Q: What does DFT (LDA) give for TiNi3 in Pm-3m (on the lattice of TiIr3) (remark: doubtful: the average over energy may be far from the value at the Fermi level itself, and can even change the other way)?
A: The DOS near EF (about ±0.2 eV) is 0.971 states/eV per atom and the average vF is 1.221 10⁵ m/s.

Q: What does LAK give for beta-niobium subnitride?
A: The DOS near EF (about ±0.2 eV) is 0.378 states/eV per atom.

Task: estimate the WC result for hexagonal Mn3Sn.
Answer: DOS near EF (about ±0.2 eV) 0.840 states/eV per atom, spin polarisation near the Fermi level -25.77 % and largest atomic spin magnetic moment 3.242 μB
Measurements on it find an ordered moment of 3 μB (hexagonal, AB-stacked breathing kagome, for Mn, neutron diffraction).

Q: What does DFT (r2SCAN) give for ordered PtTa0.75Nb0.25 in I4/mmm?
A: The DOS near EF (about ±0.2 eV) is 0.522 states/eV per atom.

Q: What does AM05 give for the Ti-Ir-Cu compound TiIrCu in Cmcm (fixed TiCoCu cell)?
A: The DOS near EF (about ±0.2 eV) is 0.447 states/eV per atom.

Task: estimate the hybrid DFT (HSE06) result for the Sc-Zr-Tl compound ScZr4Tl in Cmmm.
Answer: DOS near EF (about ±0.2 eV) 0.509 states/eV per atom, Hill shear modulus 45.48 GPa, aggregate Young's modulus Y (VRH) 115.3 GPa, νH 0.267, vL (polycrystal) 4.425 km s⁻¹ and polycrystalline shear wave velocity 2.494 km s⁻¹

Task: estimate the DFT-PBEsol result for Rb2CrBr4 in I4/mmm.
Answer: DOS near EF (about ±0.2 eV) 0.126 states/eV per atom, spin polarisation near the Fermi level 100 %, Hill shear modulus 7.99 GPa, aggregate Young's modulus Y (VRH) 21.12 GPa, C11 39.59 GPa and C12 10.78 GPa

Q: What does DFT-PBEsol give for magnesium iridium silver germanide (Mg4IrAgGe2) in P-6m2?
A: The DOS near EF (about ±0.2 eV) is 0.241 states/eV per atom, the Hill shear modulus is 47.39 GPa, the aggregate Young's modulus Y (VRH) is 119.9 GPa, the C11 is 180.3 GPa, the C12 is 92.89 GPa and the C13 is 25.96 GPa.

Task: estimate the PBEsol+SOC result for EuMg6In2 in P4/mmm (remark: doubtful).
Answer: DOS near EF (about ±0.2 eV) 0.744 states/eV per atom

Q: What does hybrid DFT (HSE06) give for the Zr-Pd-Zn compound ZrPd2Zn3 in P4mm?
A: The DOS near EF (about ±0.2 eV) is 0.456 states/eV per atom.

Q: What does r²SCAN-L give for the Ti-Mn-Co-Sn compound TiMnCoSn in F-43m (+1.5% biaxial strain parallel to (001))?
A: The DOS near EF (about ±0.2 eV) is 0.173 states/eV per atom, the average vF is 1.391 10⁵ m/s, the strain-induced change in total energy is 6.622 meV/atom and the mean in-plane normal stress in the tension-positive convention is 5.048 GPa.

Task: estimate the hybrid DFT (HSE06) result for magnesium platinum phosphide (MgPt5P) in P4/mmm.
Answer: DOS near EF (about ±0.2 eV) 0.312 states/eV per atom

Q: What does DFT (LDA) give for the Mo-Ni compound MoNi in Pmma (shear strain of +2.25% between the [001] and [100] directions)?
A: The DOS near EF (about ±0.2 eV) is 0.900 states/eV per atom and the average vF is 3.241 10⁵ m/s.

Task: estimate the PBEsol+SOC result for lutetium cobalt iridium germanide (LuCoIrGe2) in I-4m2.
Answer: DOS near EF (about ±0.2 eV) 0.439 states/eV per atom

Task: estimate the rVV10 result for anti-CdI2-type dititanium monoxide (shear strain of +1.5% between the [11-20] and [1-100] directions).
Answer: DOS near EF (about ±0.2 eV) 0.360 states/eV per atom, average vF 3.791 10⁵ m/s, strain-induced change in total energy 1.021 meV/atom and shear stress component 1.738 GPa

Task: estimate the hybrid DFT (HSE06) result for the Nb-W compound NbW3 in Immm.
Answer: DOS near EF (about ±0.2 eV) 0.307 states/eV per atom and average vF 9.002 10⁵ m/s

Task: estimate the HSE12s result for lanthanum phosphide (La2P) in Pnnm.
Answer: DOS near EF (about ±0.2 eV) 1.093 states/eV per atom, Hill shear modulus 19.96 GPa, aggregate Young's modulus Y (VRH) 51.32 GPa, νH 0.285, vL (polycrystal) 3.617 km s⁻¹ and polycrystalline shear wave velocity 1.982 km s⁻¹

Task: estimate the LAK result for cubic zirconium(III) nitride (-2.4% biaxial strain parallel to (111)).
Answer: DOS near EF (about ±0.2 eV) 0.318 states/eV per atom, average vF 10.12 10⁵ m/s and mean in-plane normal stress in the tension-positive convention -10.94 GPa

Q: What does hybrid DFT (HSE06) give for copper germanide (Cu7Ge) in Fm-3m (shear strain of +1.5% between the [110] and [001] directions)?
A: The DOS near EF (about ±0.2 eV) is 0.235 states/eV per atom, the strain-induced change in total energy is 0.694 meV/atom and the shear stress component is 1.171 GPa.

Task: estimate the hybrid DFT (HSE06) result for zirconium tungsten molybdenum nitride (ZrWMoN2) in Cc.
Answer: DOS near EF (about ±0.2 eV) 0.242 states/eV per atom

Q: What does optB88-vdW give for Na4In2PSb in Amm2 (on the lattice of Na4Ag2PSb)?
A: The DOS near EF (about ±0.2 eV) is 0.501 states/eV per atom.

Q: What does WC give for ScRhGa5 in P4/mmm?
A: The DOS near EF (about ±0.2 eV) is 0.300 states/eV per atom.

Q: What does r²SCAN+D3(BJ) give for the Ag-Cu compound Ag5Cu3 in P4/mmm?
A: The DOS near EF (about ±0.2 eV) is 0.265 states/eV per atom.

Task: estimate the r²SCAN+SOC result for the Ba-Y-Pd-Al compound BaYPd2Al4 in Amm2.
Answer: DOS near EF (about ±0.2 eV) 0.514 states/eV per atom